Computed values

C14H12F12I2N2 (P-1) by HSE06+D3(BJ) => computed band gap Eg 5.32 eV
Ba2Mg2Sb3 (C2/m), -0.5% uniaxial strain along [001] by GGA-PBEsol => computed band gap Eg 0.23 eV
tetragonal Gd2Ba3Se6 (I4/mmm, #139) by HSE06 hybrid DFT => computed band gap Eg 2.11 eV
r-BN (R3m), at 1.5 GPa by HSE06 hybrid DFT => computed band gap Eg 5.33 eV; vs experiment: BN (3-layer polytype, R3m) at ambient pressure: optical gap = 5.95 eV (8 K, micro-photoluminescence)
triclinic C24H56BiI9N4 (P-1, #2) by HISS => computed band gap Eg 3.15 eV; vs experiment: optical gap = 1.58 eV (absorption onset)
monoclinic C14H10 (P21, #4), external pressure of 1.5 GPa by r²SCAN+D3(BJ) => computed band gap Eg 2.82 eV
Hf5Ir (C2/m) by HSE06 hybrid DFT => computed band gap Eg 0.00 eV
monoclinic Si4H8N2S2 (C2/c, #15) by HSE06 hybrid DFT => computed band gap Eg 4.26 eV